First-principles data

The (11-20) surface of Mg2CdZnO4 (space group R3m) (7.8 Å film) was studied in vdW-DF, where its E_surf equals 1.69 J m⁻². Within HSEsol, BaLi₄N₂ (space group I4₁/amd) is found to have a calculated E_gap of 1.55 eV. BrCdCl₅Cs₂Pb (space group Pmmm) was studied in r²SCAN, where its cell volume per atom equals 33.6 Å³ per atom. The (100) surface of In2Al3P5 (space group Imm2) (6.0 Å film) was studied in PBE, where its EA equals 4.77 eV. A neutral missing carbon atom (site 4 of 4) in C₃Si₂ (space group I-4m2) (C-rich case, periodic cell with 50 atoms) was studied in SevenNet-l3i5 (machine-learned potential), where its formation energy E_f equals 2.80 eV. The (110) surface of zinc-blende InSb (space group F-43m) (11.7 Å film) was studied in SevenNet-0 (machine-learned potential), where its E_surf equals 0.32 J m⁻². Within r²SCAN, the (010) surface of Pt3NiSi4 (space group P21/m) (3.5 Å film) is found to have a density of states within about 0.2 eV of the Fermi energy of 0.363 states/eV per atom. Within PBEsol, a vanadium dopant on a titanium site in CuNa₂S₄Ti (space group P-6m2) (1 out of 4) is found to have a lattice constant a of 3.965 angstrom, a lattice parameter c of 11.83 angstrom, a mean dopant–neighbour distance over the 5 closest atoms of 2.224 angstrom and a ΔV_atom/V_atom of -1.014 %. A neutral Ga vacancy in Mn2GaAlSn2 (space group P4mm) (24-atom cell, from the pure elements) was studied in r²SCAN, where its formation energy E_f equals 1.04 eV. Experimentally, CuTe2I (P21/c) has a volume of 30.99 Å³/atom (diffraction). Within PBEsol, CuTe2I (space group P21/c) is found to have a cell volume per atom of 30.3 Å³ per atom. Within r²SCAN, an aluminum dopant on a germanium site in GeN₂OSi (space group Cc) (doped with 16.7% aluminum) is found to have a total magnetic moment per cell of 1 Bohr magnetons and a largest local spin magnetic moment μ_spin of 0.159 Bohr magnetons. Mg₄S₂SeTe (space group P3m1) was studied in PBE, where its lattice constant a equals 4.215 angstrom and its lattice parameter c equals 13.82 angstrom. GaScO3 (space group C2/m) was studied in PBE, where its mean Sc–neighbor distance (6 nearest neighbors) equals 2.138 angstrom. FeGeRuZn (space group I4/mmm) was studied in PBE, where its density of states within about 0.4 eV of the Fermi energy equals 0.875 states/eV per atom, its electron spin polarization in an energy window around EF equals -57.96 % and its largest local spin magnetic moment μ_spin equals 1.635 Bohr magnetons. Within rev-vdW-DF2, MnNiTe2 (space group R3m) is found to have a cell volume per atom of 23.1 Å³ per atom. Within PBEsol, AgAl₆CoCu₂ (space group P3m1) is found to have a lattice constant a of 4.138 angstrom and a lattice parameter c of 10.02 angstrom. Within PBEsol, fcc Co (remark: doubtful) is found to have a density of states within about 0.4 eV of the Fermi energy of 1.070 states/eV per atom. CoMoNi₃Si₇ (space group R3m) was studied in LDA, where its density of states within about 0.4 eV of the Fermi energy equals 0.444 states/eV per atom. Neutral interstitial nitrogen in AgTi₃ (space group P6₃/mmc) (24-atom simulation cell) was studied in LDA, where its density of states within about 0.4 eV of the Fermi energy equals 1.429 states/eV per atom. Within PBE, a neutral Sb vacancy (next to 6 Se) in a sheet of Sb2Se2Te (under -1.5% of biaxial strain in its plane, 35-atom cell) is found to have a calculated maximum gap around the Fermi energy of 0.958 eV and a calculated gap between the highest occupied and lowest unoccupied levels of 0.000 eV. the (11-20) B₂NP surface (space group R3m) (t_film = 5.8 Å) was studied in HSE06, where its EA equals 3.87 eV. Within r²SCAN, a neutral missing silicon atom (next to 4 Mo, 5 Si and 1 Ta) in Mo₂Si₈TaW (space group Pmmm) (supercell size: 24 atoms, reference: pure elements) is found to have a formation energy E_f of 2.89 eV. Al₆Ni₂TaTi₃ (space group P2/m) was studied in SevenNet-0 (machine-learned potential), where its cell volume per atom equals 15.0 Å³ per atom. Within r²SCAN, Ba substituting for K in KO3Br (space group R3m) (25% Ba) is found to have a mean dopant–neighbour distance over the 9 closest atoms of 2.938 angstrom and a ΔV_atom/V_atom of -3.987 %.